ISbTe (space group No. 12)
functional: r²SCAN+D3
average volume per atom: 35.8 Å³ per atom
observed: volume = 34.63 Å³/atom (diffraction)

Sc2Rh (space group I4/mmm)
functional: DFT-PBE
average volume per atom: 20.2 Å³ per atom

shcherbinaite (O5V2)
functional: r²SCAN+D3
average volume per atom: 12.4 Å³ per atom
observed: volume = 12.91 Å³/atom (diffraction)

Fe9Li10O19 (space group No. 2)
functional: r²SCAN+U
average volume per atom: 8.9 Å³ per atom

BaPd2P4 (space group I4/mmm)
functional: DFT-r2SCAN
average volume per atom: 20.0 Å³ per atom

Ag5Pb2O6 (space group P-31m)
functional: DFT-r2SCAN
average volume per atom: 15.2 Å³ per atom
observed: volume = 15.03 Å³/atom (diffraction)

cryolite-type AlH6Na3
functional: DFT-r2SCAN
average volume per atom: 11.2 Å³ per atom
observed: volume = 10.59 Å³/atom (diffraction)

Fe2Mn3O8Si (space group No. 44)
functional: r²SCAN+U
average volume per atom: 10.9 Å³ per atom

Ag2O4Sr (space group No. 88)
functional: DFT-r2SCAN
average volume per atom: 13.7 Å³ per atom

scheelite-type IKO4
functional: r²SCAN+rVV10
average volume per atom: 16.6 Å³ per atom
observed: volume = 17.49 Å³/atom (diffraction)

Li2MoO4 (space group No. 31), NSP calculation
functional: DFT-r2SCAN
average volume per atom: 13.4 Å³ per atom
observed: Li2MoO4 (R-3): volume = 13.49 Å³/atom (150 K, diffraction)

ordered AgCd0.5Zn0.5 (space group No. 225)
functional: DFT-r2SCAN
average volume per atom: 17.2 Å³ per atom

NiMnN2 (space group R-3m)
functional: DFT-r2SCAN
average volume per atom: 8.7 Å³ per atom

UOsAl (space group Cmcm)
functional: DFT-r2SCAN
average volume per atom: 17.6 Å³ per atom

F9Mn2Rb3 (space group No. 166)
functional: r²SCAN+U+rVV10
average volume per atom: 14.8 Å³ per atom

KMoOCl4 (space group P4)
functional: r²SCAN+U+rVV10
average volume per atom: 25.3 Å³ per atom